[r2SCAN] V-Mn-Co-Ni compound VMnCoNi (No. 47) (remark: doubtful: it relaxed to a cell whose proportions differ from the given one's by over 8%): computed VBM–CBM gap = 0.0 eV
[HSE06] Mg₂SnSiN₄ (No. 121): computed minimum direct band gap = 3.271 eV, median photon energy hν for optical transitions = 9.002 eV
[r2SCAN] Ba₄Mg₄AsP₃O₂ (No. 38), -4.5% biaxial strain in (010), no Poisson relaxation (remark: doubtful: two programs disagree under PBEsol): E_strain = 43.38 meV atom⁻¹
[rVV10] C22H24S2 (P-1) (remark: doubtful): hole effective mass mh* harmonically averaged over directions = 3.134 m_e
[PET-MAD-S 1.6 (machine-learned potential)] NaRa2ReO6 (Fm-3m) (remark: without LO-TO splitting): highest optical phonon frequency at Γ = 721 cm^-1
[r2SCAN] Nb₄AlC₂ (niobium aluminum carbide) (No. 166): DOS within ~0.2 eV of EF = 0.476 states/eV per atom
[BEEF-vdW] Mg2LaNi (Cmcm): formation energy per atom = -0.3 eV/atom
[PBEsol] Pt-Ni compound Pt₅Ni₂ (No. 139), [110] axis strained uniaxially by +0.5%: volume per atom = 14 Å3/atom
[rVV10] C₄H₁₂CdI₂N₄O₄ (No. 43): lattice parameter a = 12.83 angstrom, unit cell dimension b = 25.72 angstrom, lattice parameter c = 8.343 angstrom, crystal density = 2.637 g cm⁻³, ⟨dNN⟩ = 1.253 angstrom; vs observed: a = 12.889, b = 26.361, c = 8.27 Å (crystal structure refinement, on the paper's own axes)
[r2SCAN+D3(BJ)-ATM] Ta2Rh2In (I4/mmm): DOS within ~0.2 eV of EF = 0.671 states/eV per atom
[HSE06+D3] fcc argon, external pressure of 2 GPa: computed minimum direct band gap = 10.61 eV; vs observed: Ar (Fm-3m) at ambient pressure: band gap 14.2 eV (exciton series limit in absorption and reflection)
[PBEsol] Sr₂Ni₂As₂N (No. 12): lowest zone-centre optic mode frequency (negative when imaginary) = 78.90 cm^-1
[MACE-MPA-0 (machine-learned potential)] Sc-Pd-Ni compound Sc₄PdNi₃ (No. 166): incompressibility = 107 GPa
[HSE06+BSE] carbon dioxide-III (No. 64), [100] axis strained uniaxially by +1.2%: binding energy of the lowest zero-momentum exciton = 4.890 eV, n(589 nm) with excitonic effects = 1.501; vs observed: unstrained CO2 (cubic): refractive index 1.4 (at 589 nm, solid CO2)
[BEEF-vdW] GeGaSbSe (P3m1): lowest zone-centre optic mode frequency (negative when imaginary) = 51.94 cm^-1
[PBEsol] Mo₃Te₄ (molybdenum telluride) (No. 148), (11-20) plane strained biaxially by -1.6%: E_strain = 2.471 meV atom⁻¹, average in-plane stress (tensile positive) = -1.080 GPa
[PBEsol] lutetium oxyfluoride (No. 166) (remark: doubtful): hole effective mass mh* harmonically averaged over directions = 1.481 m_e
[rev-vdW-DF2] stannane (No. 217) (remark: doubtful: two programs disagree under rev-vdW-DF2): CBM effective mass = 1.75 m_e
[MACE-MPA-0 (machine-learned potential)] zinc sulfide (No. 186): volume per atom = 20 Å3/atom; vs observed: volume 19.78 Å³/atom (16-layer polytype, diffraction)
[LDA] Ir7Pt (Fmm2): DOS within ~0.2 eV of EF = 1.271 states/eV per atom
[PBE0] Ga₅Al₃Se₅S₃ (No. 156): computed VBM–CBM gap = 2.5 eV
[WC] Ca-Cu-Ga-Al compound Ca₂CuGa₃Al₄ (No. 115): formation energy per atom = -0.3 eV/atom
[PET-OMat-S (machine-learned potential)] Na2AlGaTe4 (Pc): shear modulus (VRH average) = 7.27 GPa, E_VRH = 19.59 GPa, ν (Hill average) = 0.347, polycrystalline P-wave velocity = 2.834 km/s, transverse sound velocity vt of the polycrystalline aggregate = 1.373 km/s, θD from elastic constants = 140.2 K
[PET-OMat-S (machine-learned potential)] Mg-Cu compound Mg₂Cu (No. 225): energy relative to the P-3m1 phase = -51.69 meV atom⁻¹
[optPBE-vdW] LiNbIrAl (P4/nmm): volume per atom = 15 Å3/atom
[r2SCAN+D3(BJ)] CHI₃ (No. 173), external pressure of 3 GPa: CBM effective mass = 1.50 m_e
[r2SCAN] Cu₈Si (copper silicide) (No. 139): formation energy per atom = 0.0 eV/atom
[BEEF-vdW] HfZrAl (P63/mmc): DOS within ~0.2 eV of EF = 0.967 states/eV per atom, shear modulus (VRH average) = 58.69 GPa, E_VRH = 149.6 GPa, elastic modulus C11 = 192.3 GPa, elastic modulus C12 = 93.39 GPa, elastic modulus C13 = 57.33 GPa
[PBE0] Li₂HgSiSSe₃ (No. 1), P1 site ordering, fraction of unlike pairs = 50% (remark: doubtful: it includes the strain energy of another functional's geometry): configurational energy relative to the ordered Cm structure containing 67% unlike pairs = 4.894 meV atom⁻¹
[optB86b-vdW] Ti8Al4CN3 (P-3m1), -3% uniaxial strain along [1-100]: DOS within ~0.4 eV of EF = 0.445 states/eV per atom
[BEEF-vdW] Li6AsSb (P-6m2): CBM effective mass = 0.29 m_e
[r2SCAN+rVV10] SrFeN₂ (strontium iron nitride) (No. 64), (100) plane strained biaxially by +2.25%: DOS within ~0.4 eV of EF = 0.598 states/eV per atom